Simulation summary

PBEsol predicts that hexagonal lanthana in P-3m1 (remark: without LO-TO splitting) has an ω<sub>max</sub>(Γ) of 439 1/cm. As measured, La2O3 (P-3m1) has a highest zone-centre phonon of 408 cm⁻¹ (single crystal, Raman spectroscopy). rev-vdW-DF2 predicts that ordered MoS<sub>0.5</sub>SeTe<sub>0.5</sub> in P3m1 ((0001) biaxial strain, ε = +1.5%) has a lattice constant a of 3.373 Å, a lattice parameter c of 12.98 Å, a volumetric mass density of 6.613 g/cm³, a mean NN distance of 2.545 Å, a shortest S–X distance (X in the first shell) of 2.452 Å and a distance from sulfur to the furthest atom in its first coordination sphere of 2.452 Å.